First-principles data

MACE-MPA-0 (machine-learned potential) run on cubic SnTiO3 finished: isotropic shear modulus μ (Hill approximation) = 78.67 GPa, E_VRH = 206.9 GPa, elastic tensor component C11 = 298.8 GPa, elastic tensor component C12 = 130.3 GPa, elastic tensor component C44 = 75.16 GPa, VRH Poisson's ratio = 0.315
GGA-PBEsol run on tetragonal Mn-Fe-Al compound MnFe2Al (space group I4/mmm, #139), +1.5% biaxial strain in the (100) plane, other dimensions held finished: average nearest-neighbor distance = 2.434 Å, shortest bond length from Al to its first coordination sphere = 2.437 Å, d_max from Al to its first coordination shell = 2.457 Å
GGA-PBEsol run on La4Ni3O10 (space group I4/mmm), +1.6% biaxial strain in the (001) plane finished: electronic density of states near the Fermi level (within about 0.4 eV) = 0.242 states/eV per atom, strain energy = 4.681 meV per atom, average in-plane normal stress (+ tensile, − compressive) = 4.515 GPa
GGA-PBEsol run on zincblende SnTe finished: atomic volume = 44.5 Å³ per atom; vs lab value: SnTe (Fm-3m): volume 31.45 Å³/atom (diffraction)
LAK run on tetragonal perovskite SrZrO3 (remark: doubtful: it includes the strain energy of another functional's geometry) finished: total-energy difference E − E_Cmcm = 3.31 meV per atom
GGA-PBEsol run on PtAu (space group P4/mmm), -0.5% biaxial strain in the (110) plane finished: wavenumber of the lowest-lying optical phonon at the Brillouin zone centre (negative if imaginary) = 105.7 cm⁻¹
r²SCAN+D3(BJ)-ATM run on orthorhombic tungsten rhenium sulfide (W3ReS8) (space group Pmm2, #25), +1.2% uniaxial strain along [001] finished: electronic density of states near the Fermi level (within about 0.4 eV) = 0.207 states/eV per atom, strain energy = 1.543 meV per atom, uniaxial stress σ (positive in tension) = 2.271 GPa
BLYP run on monoclinic WMoP3N (space group Cm, #8) finished: theoretical energy gap = 0.00 eV
MACE-MPA-0 (machine-learned potential) run on orthorhombic ordered Si1.5Ge0.5C (space group Imm2, #44) finished: enthalpy of formation = 0.13 eV atom⁻¹
optB88-vdW run on α-Ti (space group P63/mmc, #194) finished: electronic density of states near the Fermi level (within about 0.2 eV) = 1.096 states/eV per atom, mean Fermi velocity ⟨v_F⟩ = 2.703 10⁵ m/s
HSE06@PBE run on chalcopyrite MgSiN2, -1.2% biaxial strain in the (001) plane finished: theoretical energy gap = 4.75 eV; vs lab value: unstrained MgSiN2 (Pna21): band gap 5.6 eV (X-ray emission and absorption)
GGA-PBE run on tetragonal strontium hafnium titanium oxide (Sr2HfTiO6) (space group P4/m, #83) finished: wavenumber of the lowest-lying optical phonon at the Brillouin zone centre (negative if imaginary) = -264.7 cm⁻¹
TPSS run on orthorhombic iron nickel boride (FeNiB2) (space group Amm2, #38), -1.5% biaxial strain in the (001) plane finished: theoretical energy gap = 0.00 eV
GGA-PBE run on monoclinic Sn4SSeTe2 (space group P2/m, #10) finished: atomic volume = 29.5 Å³ per atom
RPBE run on orthorhombic ordered Zr0.5Ti0.5Ge (space group Pmmn, #59) finished: atomic volume = 18.4 Å³ per atom
GGA-PBEsol run on Sc2O3 (space group R-3c) finished: wavenumber of the lowest-lying optical phonon at the Brillouin zone centre (negative if imaginary) = 205.5 cm⁻¹, orientationally averaged electronic relative permittivity ε_r,∞ = 4.827, n_∞ (orientational average) = 2.197, birefringence n_∥ − n_⊥ relative to the optic axis = -0.085; vs lab value: Sc2O3 (Ia-3): electronic permittivity 4 (from n squared); Sc2O3 (phase not stated): refractive index 1.994 (at 589 nm, only one index listed)
GGA-PBEsol run on rhombohedral barium molybdenum sulfide (BaMo6S8) (space group R-3, #148) (remark: doubtful) finished: electronic density of states near the Fermi level (within about 0.4 eV) = 0.477 states/eV per atom
SevenNet-0 (machine-learned potential) run on rhombohedral MgB2TiO6 (space group R-3, #148) (remark: without LO-TO splitting) finished: highest Γ-point phonon frequency = 1156 cm⁻¹
PBEsol+D3 run on triclinic H12CuSnN2O6 (space group P-1, #2), +3% biaxial strain in the (100) plane, other dimensions held finished: average electron effective mass = 3.40 m_0
GGA-PBEsol run on hexagonal yttrium scandium aluminum oxide (Y2ScAlO6) (space group P-6m2, #187) finished: atomic volume = 12.5 Å³ per atom
GGA-PBE run on monoclinic potassium gold sulfide (KAu3S2) (space group C2/m, #12), -2.25% biaxial strain in the (001) plane, other dimensions held finished: theoretical energy gap = 1.15 eV
GGA-PBEsol run on orthorhombic Fe-Mn-Pt-Ni compound Fe2MnPt3Ni2 (space group Cmmm, #65) finished: electronic density of states near the Fermi level (within about 0.2 eV) = 0.926 states/eV per atom, degree of spin polarisation around E_F = -32.52 %, maximum atom-resolved spin moment = 3.187 Bohr magnetons
r²SCAN run on hexagonal hafnium silicide (HfSi2) (space group P6/mmm, #191) finished: atomic volume = 16.1 Å³ per atom; vs lab value: HfSi2 (Cmcm): volume 16.23 Å³/atom (diffraction)
EAM (force field) run on tetragonal Fe-Pt-Ni compound FePt2Ni5 (space group P4/mmm, #123), -1.5% biaxial strain in the (001) plane finished: atomic volume = 11.4 Å³ per atom